Calculations on VHf2TaSi4 (space group Pmmm) with DFT-LDA yield a density of states within about 0.2 eV of the Fermi level of 0.542 states/eV per atom.

Calculations on B2In4P5Sb (space group P3m1) with rMS-RPBEl (remark: doubtful) yield a density of states within about 0.4 eV of the Fermi level of 0.141 states/eV per atom.

Calculations on KO (space group Cmce) (ε_[100] = -0.75%, uniaxial) with HSE06 hybrid DFT yield an electron effective mass of 1.08 m_e.

With r2SCAN meta-GGA, we obtain for Mg2O3Te2Zn3 (space group P1) a hole mass (harmonic mean over directions) of 1.221 m_e.

Calculations on Ga2La (space group P6/mmm) (ε_[1-100] = +1%, uniaxial) with r2SCAN meta-GGA yield a lattice constant a of 4.325 Å, a lattice constant c of 4.483 Å, a density of 6.403 g/cm³, a mean distance to the nearest neighbour of 2.771 Å, a shortest distance from Ga to its first shell of neighbours of 2.485 Å and a longest distance from Ga to its first shell of neighbours of 2.498 Å. As measured, unstrained Ga2La (C32, P6/mmm) has a = 4.33, c = 4.4 Å.

Calculations on As2Cu2O7 (space group C2/m) (ε_[001] = -1.6%, uniaxial) with PET-OMat-S (machine-learned potential) yield a volume of 13 Å³/atom. Experimentally, unstrained As2Cu2O7 (C2/c) has a volume of 12.40 Å³/atom (293 K, diffraction).

With DFT-LDA, we obtain for Pb2SrTe3 (space group P-3m1) a calculated smallest direct gap of 1.157 eV.

Calculations on Pd2NiGa (space group P4/mmm) with SCAN yield a magnetic moment of 0.2 μB/atom.

With LDA (VWN), we obtain for CdIr2Sc (space group Fm-3m) (keeping the ScIr2In lattice) a density of states within about 0.2 eV of the Fermi level of 0.537 states/eV per atom and a mean Fermi velocity of 5.988 10⁵ m/s.

With DFT (PBEsol), we obtain for Be3STe3Zn (space group R3m) an elastic constant C33 of 127.9 GPa, an elastic constant C44 of 34.57 GPa, a Poisson's ratio (Hill average) of 0.249, a longitudinal speed of sound in a polycrystal of 4.817 km/s, a transverse speed of sound in a polycrystal of 2.786 km/s and an elastic Debye temperature of 332.5 K.

With DFT (PBEsol), we obtain for Co5Pd3 (space group R3m) (treated as non-magnetic) a density of states within about 0.2 eV of the Fermi level of 2.548 states/eV per atom and an energy relative to the ferromagnetic start of 288.3 meV per Co atom.

With LDA (VWN), we obtain for Ta3Ni (space group Pm-3n) (on the lattice of Ta3Ru) a largest spin moment on one atom of 0.000 μB.